First-principles data

Compound  Space group  System  Method  Remark  Result  measured
SbFeO2F2  C2/c  at 2 GPa  r2SCAN  -  largest on-site spin moment 4.158 μB  -
Be4MoCr  P-3m1  -  PBE  -  largest on-site spin moment 1.330 μB  -
Li2Fe3B  P4_332  -  PBE  -  largest on-site spin moment 2.090 μB  -
Ti4Cr4CN7  Amm2  -  PBEsol  doubtful  largest on-site spin moment 2.215 μB  -
Pr2V2O7  Fd-3m  -  PBEsol  -  largest on-site spin moment 1.785 μB  -
TiCoCl6  R3  -  r2SCAN+rVV10  -  largest on-site spin moment 2.584 μB  -
CaMnSSe  Cm  -0.8% uniaxial strain along [100]  PBE  -  largest on-site spin moment 4.647 μB  -
Sr2ScCoO5  Ima2  -  PBE+U  -  largest on-site spin moment 2.920 μB  -
NaNi3F7  Imma  -  r2SCAN  -  largest on-site spin moment 1.770 μB  -
BaSrMn2O5  Pmc2_1  ferromagnetic  PBE  -  largest on-site spin moment 3.546 μB  -
AuCrS2  P-3m1  -  RPBE  -  largest on-site spin moment 2.780 μB  -
Bi2AlFeO6  R3  under uniaxial strain of -1.5% in the [0001] direction  WC  not the ground state  largest on-site spin moment 3.710 μB; energy difference ΔE with respect to the unstrained lattice 1.155 meV per atom; applied uniaxial stress (σ > 0 for tension) -2.182 GPa  -
Gd3NiSn2  Pnma  -  PBE+U  -  largest on-site spin moment 7.010 μB  -
cubic perovskite KNiF3  Pm-3m  -0.75% biaxial strain in the (001) plane  r2SCAN  not the ground state  largest on-site spin moment 1.799 μB; energy difference ΔE with respect to the unstrained lattice 1.131 meV per atom; half-trace of the in-plane stress tensor (compression negative) -1.447 GPa  unstrained KNiF3 (perovskite, Pm-3m): ordered moment = 2.2 μB (for Ni)
BaSrFeBiO6  F-43m  -  PBEsol  not the ground state  largest on-site spin moment 2.306 μB  -
cubic monostrontium ruthenate  -  under 12 GPa pressure  HSE06  not the ground state  largest on-site spin moment 1.375 μB  SrRuO3 (perovskite, Pnma) at ambient pressure: ordered moment = 1.4 μB (for Ru, neutron diffraction)
CaTi2Sn2  P4/nmm  -  SCAN  -  largest on-site spin moment 1.621 μB  -
lanthanum titanium trioxide  P3m1  lattice parameters set to LaScO3 values  PBEsol  doubtful  largest on-site spin moment 0.634 μB  unstrained LaTiO3 (orthorhombically distorted perovskite, Pnma): ordered moment = 0.46 μB (for Ti, neutron scattering)
Ni9Al2Ge  P4/mmm  biaxially strained by +0.75% in the (100) plane  PBEsol  -  largest on-site spin moment 0.237 μB; energy difference ΔE with respect to the unstrained lattice 0.946 meV per atom; half-trace of the in-plane stress tensor (compression negative) 1.740 GPa  -
RuFeAl2  P4/mmm  -  PBEsol  doubtful  largest on-site spin moment 0.884 μB  -
iron orthoniobate  Cmmm  -  PBEsol  -  largest on-site spin moment 3.635 μB  -
GdTlSeTe  R3m  -  optB86b-vdW+U  -  largest on-site spin moment 6.878 μB  -
Li3Ga2FeS6  -  sheet  PBE  not the ground state  largest on-site spin moment 3.416 μB  -
LiMg6MnO8  P4/mmm  -  PBE+U  -  largest on-site spin moment 3.980 μB  -
CCTO (CCTO)  -  biaxially strained by +0.75% in the (001) plane  PBE  -  largest on-site spin moment 0.559 μB; energy difference ΔE with respect to the unstrained lattice 1.312 meV per atom; half-trace of the in-plane stress tensor (compression negative) 3.010 GPa  unstrained CaCu3Ti4O12 (perovskite-like, Im-3): ordered moment = 1 μB (powder, for Cu, neutron diffraction)
GdYN2  P-6m2  -  HSEsol  -  largest on-site spin moment 6.877 μB  -
MnBiScTe4  -  two-dimensional structure  RPBE  -  largest on-site spin moment 4.150 μB  -
MnSnSe3  R3  under uniaxial strain of -1% in the [0001] direction  HSE06  -  largest on-site spin moment 4.376 μB  -
Pd2NiBi  Pmma  -  PBE  -  largest on-site spin moment 0.000 μB  -
NiCO3  R-3c  -  PBEsol  -  largest on-site spin moment 1.509 μB  ordered moment = 1.9 μB (for Ni, at 4.5 K, by neutron diffraction, on a powder)
GeFe2O4  Fd-3m  spins alternating (001) planes  r2SCAN+rVV10  -  largest on-site spin moment 3.607 μB  GeFe2O4 (Fd-3m): ordered moment = 4.05 μB (for Fe, the largest amplitude of a modulated moment, at 1.8 K, by neutron diffraction, on a powder)
GdRu2  Fd-3m  -  PBEsol  not the ground state  largest on-site spin moment 6.792 μB  -